First-principles data

r2SCAN+rVV10 predicts that CsTl2CuCl5 [I4/mcm] has a net magnetization of 0.00 μ_B/atom.
DFT-r2SCAN gives hexagonal AgGdGe [No. 189] a g(EF) of 0.079 per eV per atom.
DFT-r2SCAN predicts that orthorhombic Ga₃Zn₃Mg₂ [No. 47] has a bandwidth of hyperbolic dispersion of 0.00 eV and an average interband ε₂ between 800 and 2500 nm of 46.
r2SCAN+U gives monoclinic TaMnO₄ [No. 12] an elastic tensor component C44 of 50.2 GPa, an elastic tensor component C55 of 46.7 GPa, an elastic tensor component C66 of 48.8 GPa, an elastic tensor component C15 of 1.1 GPa, an elastic tensor component C25 of -12.9 GPa and an elastic tensor component C35 of 9.5 GPa.
DFT-r2SCAN gives monoclinic Ba₈Ge₂P [No. 12] (remark: metallic, and in good metals electrons carry most of the heat) a K/G of 1.53, a longitudinal speed of sound of 2.58 km/s, a transverse speed of sound of 1.52 km/s, a Debye sound velocity vD of 1.69 km/s, a Debye temperature of 144 K and a minimal lattice thermal conductivity (k_min) of 0.26 W m⁻¹ K⁻¹.
DFT-r2SCAN predicts that monoclinic Rh₃Sr₂As₂ [No. 12] has a CIELAB lightness of 73, a redness (a*) of 1, a b* (CIELAB color) of 2 and a chroma (C*ab) of 3.
DFT-r2SCAN gives rhombohedral Ga₃Y₈Se₄S [No. 166] a spectral reflectance R(λ) at 450 nm of 32 %, a spectral reflectance R(λ) at 550 nm of 35 %, a spectral reflectance R(λ) at 633 nm of 38 % and a spectral reflectance R(λ) at 650 nm of 39 %.
DFT-r2SCAN predicts that NaBeVS3 [Cmcm] has an energy above the convex hull of 58 meV/atom, a cohesive energy of 4.30 eV/atom and a density of 2.81 g/cm3.
DFT-r2SCAN gives orthorhombic Ce₄O₄S₃ [No. 55] a product of resistivity and electron mean free path along the least favourable axis of 688 ×10⁻¹⁶ Ω m² and a degree of spin polarization of the current of 50 %.
r2SCAN+rVV10 predicts that LaGdH2I4 [P-6m2] has a number of 5d electrons per lanthanum atom in filled states of 2.0, a number of 4f electrons per lanthanum atom in filled states of 0.2, a VBM-referenced center of mass of the occupied La 4f partial DOS of -1.23 eV, a number of 5d electrons per gadolinium atom in filled states of 2.0, a number of 4f electrons per gadolinium atom in filled states of 7.1 and a VBM-referenced center of mass of the occupied Gd 4f partial DOS of -4.33 eV.
r2SCAN+rVV10 predicts that monoclinic Sr₃O₂Cl₂ [No. 12] has a conduction-band effective mass along b of 0.42 m_0, an electron effective mass along a direction 17° from [100] of 0.43 m_0 and an electron effective mass at 17° from c* of 0.47 m_0.
DFT-r2SCAN predicts that orthorhombic cesium nitrate (CsNO₃) [No. 59] has a V/N of 17.6 Å^3/atom. Measurements on CsNO3 (P31) find a volume of 17.70 Å³/atom (diffraction).